{"compound": "Ge4S2SeTe", "space_group": "Cm", "system": "[001] axis strained uniaxially by -1.5%", "method": "HSE06@PBE", "calculated band gap [eV]": 0.55}
{"compound": "Cd5S2SeTe2", "space_group": "I-4m2", "method": "Stillinger-Weber (force field)", "cell volume per atom [Å3/atom]": 28.8}
{"compound": "stannite-type copper manganese tin sulfide", "system": "under biaxial strain of +1.5% in the (001) plane", "method": "r2SCAN meta-GGA", "average DOS within approximately ±0.2 eV of the Fermi level [states/eV per atom]": 0.057, "spin polarization near the Fermi level [%]": 32.93, "largest local magnetic moment (spin contribution) [μ_B]": 4.042, "experiment": "unstrained Cu2MnSnS4 (I-42m): ordered moment 4.28 μB (single crystal, for Mn, 2 K, single-crystal neutron diffraction)"}
{"compound": "Sn8Cu3Au5", "space_group": "P2/m", "system": "[001] axis strained uniaxially by +1%", "method": "DFT (PBEsol)", "average DOS within approximately ±0.4 eV of the Fermi level [states/eV per atom]": 0.351, "E_strain [meV atom⁻¹]": 0.859, "σ (uniaxial, tension positive) [GPa]": 1.354}
{"compound": "cubic CsPbF3", "space_group": "Pm-3m", "system": "-0.5% uniaxial strain along [001]", "method": "DFT (PBEsol)", "lowest Γ-point phonon frequency excluding acoustic modes (imaginary reported as negative) [cm-1]": -73.68}
{"compound": "KLaSn2O6", "space_group": "Amm2", "system": "+2% biaxial strain in the (010) plane, other dimensions held", "method": "DFT (PBEsol)", "me* [m_e]": 0.15}
{"compound": "Al2Ga3InN6", "space_group": "Cm", "method": "WC", "me* [m_e]": 0.20}
{"compound": "IrV3O8", "space_group": "C2/m", "method": "vdW-DF-C09", "average DOS within approximately ±0.4 eV of the Fermi level [states/eV per atom]": 0.482, "spin polarization near the Fermi level [%]": 56.61, "largest local magnetic moment (spin contribution) [μ_B]": 0.701}